Calculated properties

Hf5Al3C (space group P63/mcm, no. 193) / r2SCAN / calculated band gap E_g: 0.0 eV
NbVF6 (space group P-1) / spin-polarised G0W0@HSE06 / height of the lowest empty d state above the conduction band bottom from one-shot GW on top of HSE06: 0.00 eV
KLi2Gd2As3 (space group P-6m2, no. 187) / r2SCAN / modulus of rigidity (G): 29.4 GPa / modulus of elasticity: 72 GPa
Sr2CeF8 (space group I-42m, no. 121) / HSE06 / calculated band gap E_g: 5.0 eV
Li5CuFeCl8 (space group Immm, no. 71) / r2SCAN+U / calculated smallest valence-to-conduction band separation at the same k-point: 1.75 eV
KHgBO3 (space group P21/m) / PBEsol / D_calc: 5.30 g/cm³
ordered MnSe0.4S0.6 (space group C2, no. 5) / HSE06 / calculated band gap E_g: 3.2 eV
U4ON3 (space group R-3m, no. 166) / r2SCAN / mean atomic volume: 15 Å³ per atom
Mn3Ga (space group Pm-3m, no. 221) / r2SCAN / mean atomic volume: 14 Å³ per atom
Ta4O7Cl5 (space group Pmmm) / HSE06 / calculated band gap E_g: 1.7 eV
CsMnHO (space group Ima2) / r2SCAN / calculated smallest valence-to-conduction band separation at the same k-point: 2.54 eV
ScMo2B4 (space group Immm, no. 71) / r2SCAN / formation energy: -0.7 eV per atom
SmBi3O4Cl4 (space group Pmm2) / vdW-DF3-opt2 (remark: 4f levels left out) / calculated band gap E_g: 2.8 eV
tin ditelluride (space group P-3m1, no. 164) / r2SCAN+rVV10 / mean atomic volume: 31 Å³ per atom
RuPS (space group P21/c) / HSE06 / calculated band gap E_g: 1.2 eV
Li3Mn2O5 (space group P-1, no. 2), gap: HSE06, wavelength: 589, thickness: 500 / r2SCAN+U / calculated Kane energy at the minimum direct band gap: 0.03 eV
LaWO3N (space group Ima2, no. 46) / r2SCAN / mean atomic volume: 16 Å³ per atom
EuPSO7 (space group P1, no. 1) / r2SCAN / formation energy: -2.3 eV per atom
MgGa2O(BO3)2 (space group R32, no. 155) / r2SCAN / mean atomic volume: 12 Å³ per atom
Y2PdSi3 (space group P6/mmm) / PBE / net magnetization: 0.0 μ_B/atom
LaBi3Fe4O12 (space group R3, no. 146) / r2SCAN+U / mean atomic volume: 12 Å³ per atom
sodium metaborate (space group P21/c, no. 14) / HSE06 / calculated band gap E_g: 5.9 eV
elpasolite Cs2NaScBr6 / HSE06 / calculated band gap E_g: 4.6 eV
LiMnH3 (space group R3c) / HSE06 / calculated smallest valence-to-conduction band separation at the same k-point: 3.45 eV
Bi2O3 (space group Pnma) / r2SCAN+rVV10 / K_0: 31 GPa [expt.: Bi2O3 (alpha, monoclinic, P21/c): bulk modulus = 85.4 GPa (powder, 300 K, high-pressure synchrotron XRD)]
BaCa2F6 (space group I4/mmm, no. 139) / r2SCAN / ε_p of occupied Ba states: -8.21 eV
strontium orthotitanate (space group Pnma, no. 62), (010) face / r2SCAN / E_vac − E_VBM: 4.3 eV
Nb3Cu2As4 (space group R3m, no. 160) / r2SCAN / formation energy: -0.5 eV per atom
tetragonal scheelite BiVO4 (space group I41/a) / evGW0 / calculated band gap E_g: 3.8 eV
UCuSb2 (space group P21/m, no. 11) / r2SCAN / D_calc: 9.67 g/cm³ / energy relative to the most stable decomposition products: 0 meV atom⁻¹ / E_coh per atom: 4.08 eV per atom / DOS at E_F: 0.41 per eV per atom
demicheleite-(Cl) (bismuth sulfochloride) (space group Pnma, no. 62) / r2SCAN+rVV10 / D_calc: 5.95 g/cm³ / energy relative to the most stable decomposition products: -36 meV atom⁻¹ / E_coh per atom: 3.14 eV per atom [expt.: density = 6.04 g/cm³ (298 K, X-ray)]
Tl4(SeO3)(SeO4) (space group Cm, no. 8) / PBEsol, on the structure from r2SCAN+rVV10, of the electrons alone / refractive index calculated with the PBEsol functional: 2.179 / PBEsol-calculated refractive-index anisotropy Δn: 0.093